DFT results

Crystal; Symmetry; Functional; Longitudinal velocity of sound [km/s]; Transverse sound velocity [km/s]; Debye temperature TD [K]; measured
blue gold (In2Au); -; vdW-DF3-opt2; 2.93; 1.36; 158; Debye temperature 187 K
half-Heusler CoZrSb; -; DFT (PBEsol); 5.65; 3.22; 403; longitudinal speed of sound 5.54 km/s (give or take 0.39, at room temperature, by ultrasonic pulse-echo, on a polycrystal), transverse speed of sound 3.134 km/s (quoted via Li et al. 2015), Debye temperature 392 K (polycrystal, from elastic constants, from speeds of sound)
La2S3; Pnma; revTPSS; 4.96; 2.71; 308; Debye temperature 317 K (α)
bunsenite (NiO); -; r²SCAN+rVV10; 7.21; 3.84; 612; longitudinal speed of sound 6.6 km/s (293 K), transverse speed of sound 3.68 km/s (293 K), Debye temperature 578 K (NaCl structure, from elastic constants, from measured elastic constants)
Na2Ti2Sb2O; I4/mmm; rVV10; 4.42; 2.40; 286; Debye temperature 209 K (calorimetric, low-temperature heat capacity fit)
gamma-Si3N4; -; DFT (PBEsol); 12.7; 7.95; 1275; "longitudinal speed of sound 12.55 km/s (cubic spinel (gamma), ceramic, Brillouin scattering), transverse speed of sound 7.84 km/s (cubic spinel (gamma), ceramic, Brillouin scattering); Si3N4 (phase not stated): Debye temperature 1150 K"
LaPd2As2; I4/mmm; r²SCAN+D3; 4.53; 2.26; 281; Debye temperature 261 K (ThCr2Si2 type, collapsed tetragonal, calorimetric)
Ta; Im-3m; OFR2; 4.17; 1.97; 252; longitudinal speed of sound 4159 m/s (293 K), transverse speed of sound 2.07 km/s (ultrasonic), Debye temperature 228 K (resistivity)
CoLuC2; Amm2; r²SCAN+D4; 5.96; 3.40; 497; Debye temperature 444 K (orthorhombic CeNiC2-type, calorimetric, low temperature specific heat)
rock-salt LaN; Fm-3m; r²SCAN+D4; 5.81; 3.27; 409; Debye temperature 300 K (B1, calorimetric, computed per mole of metal atoms, not per mole of all atoms, low-temperature specific heat)
gamma′-Ni3Al; Pm-3m; revPBE; 6.25; 3.40; 491; Debye temperature 438 K (single crystal, from elastic constants, from elastic moduli, Leibfried method)
CuV2S4; Fd-3m; OFR2; 6.02; 2.93; 385; -